According to DFT-PBEsol, hexagonal Zr-Cu-Sn compound ZrCu2Sn [No. 194] has an enthalpy of formation of -0.33 eV per atom.

According to EAM (force field), Co3PtNi2 [P2/m] (+2.25% uniaxial strain along [010], other dimensions held) has a strain energy per atom of 4.899 meV per atom and a uniaxial stress (+ tensile, − compressive) of 5.860 GPa.

According to WC, tetragonal Nb-Ir-Zn compound Nb2Ir3Zn [No. 123] (on the lattice of Mn2Ir3Zn) has a near-Fermi-level density of states (DOS, window half-width ≈ 0.2 eV) of 0.705 states/eV per atom.

According to PET-OMat-S (machine-learned potential), CaPdGa [P21/c] (+1% biaxial strain in the (100) plane) has a strain energy per atom of 0.907 meV per atom and a mean in-plane stress σ_∥ (positive = tensile) of 0.646 GPa.

At the PET-OMat-S (machine-learned potential) level, cubic MnIr2Ge (manganese iridium germanide) [No. 225] shows a volume of 14.4 A^3/atom.

At the DFT-PBEsol level, tetragonal In4AlP3As2 [No. 119] shows a m_e* of 0.05 m_0.

When TiAu (Pm-3m) is measured, the volume is 17.23 Å³/atom (diffraction). According to DFT-PBEsol, B19 TiAu martensite has a volume of 16.2 A^3/atom.

According to G0W0+BSE, monoclinic NaSnCl3 (sodium tin trichloride) [No. 8] has a lowest direct exciton binding energy of 1.023 eV, an E_X (lowest bright state) of 4.240 eV and a refractive index at λ = 589 nm from the Bethe–Salpeter equation of 1.996.

At the DFT-HSE06 level, tetragonal Sn2Hg2ZnSe5 (tin mercury zinc selenide) [No. 119] shows a computed smallest valence-to-conduction band gap at the same k-point of 0.902 eV.

At the DFT-r2SCAN level, rhombohedral Mg3SnSeTe3 [No. 160] shows a volume of 26.6 A^3/atom.

At the DFT (LDA) level, tetragonal Sr2NiO2ClI [No. 107] shows a magnetic moment of 0.11 μB per atom.

According to DFT-r2SCAN, hexagonal Sc4C2SbAs [No. 187] (-1% biaxial strain in the (11-20) plane) has a volume of 17.1 A^3/atom.